DFT results

Within HSE06, LiInTe2 (P-3m1) (-0.75% uniaxial strain along [11-20]) is found to have a volume of 26.8 Å³/atom. Measurements on GaS (P63/mmc) find a volume of 21.57 Å³/atom (diffraction). gallium(II) sulfide (Fmm2) was studied in r²SCAN+rVV10, where its volume equals 21.8 Å³/atom. Within r²SCAN+SOC, Sr2BiSbO6 (R-3) (at p = 4 GPa) is found to have a volume of 14.4 Å³/atom. Within r²SCAN+D3(BJ), ordered ZnGe0.5Si0.5P2 (I-4) is found to have a volume of 19.1 Å³/atom. AuGaS2 (gold gallium sulfide) (Cc) was studied in PET-OMAD-S (machine-learned potential), where its volume equals 20.9 Å³/atom. Within r²SCAN, ordered MgScMo0.5W0.5O4 (C2/m) (-1.5% uniaxial strain parallel to [010]) (remark: not the ground state) is found to have a volume of 11.6 Å³/atom. LuPtP (P-6m2) was studied in PBEsol, where its volume equals 17.8 Å³/atom. ordered Cd0.25Hg0.25Zn0.5Te0.5Se0.5 (P2) was studied in Stillinger-Weber (force field), where its volume equals 28.1 Å³/atom. MgGa2Se3Te (P1) was studied in rMS-RPBEl, where its volume equals 28.5 Å³/atom. SrMgPdGe2 (strontium magnesium palladium germanide) (I-4m2) was studied in HSE06, where its volume equals 20.8 Å³/atom. As measured, unstrained SiS2 (I-42d) has a volume of 21.34 Å³/atom (diffraction). Within PBEsol+D3(BJ), CdI2-type silicon disulfide (+0.5% uniaxial strain parallel to [11-20]) is found to have a volume of 17.0 Å³/atom. Within MS0, Pb4CdS3Se2 (I4mm) is found to have a volume of 26.6 Å³/atom.